Simulation summary

compound, symmetry, case, theory, remark, theoretical widest gap near the Fermi level [eV], theoretical gap between filled and empty levels [eV], experiment
hafnium zirconium oxide (HfZr3O8), Immm, "neutral O vacancy defect (v_O) (site 1 of 3), 24-site supercell", HSE06@PBE, -, 3.421, 1.559, -
MoSe3TeW, P3m1, "neutral Se-on-Te antisite (Se_Te), 24-site supercell", HSEsol, -, 1.288, 1.288, -
As4GaIn5P2, Pm, -, mBJ, -, 0.580, 0.580, -
tungsten molybdenum sulfide (W3MoS8), P-6m2, "neutral W vacancy defect (v_W) (site 1 of 2), 36-site supercell", GFN1-xTB (tight binding), doubtful: it relaxed to a cell whose proportions differ from the given one's by over 8%, 0.524, 0.524, "Mo0.25W0.75S2 (alloy, P63/mmc): band gap = 2.27 eV (1 layer, 300 K, scanning tunnelling spectroscopy)"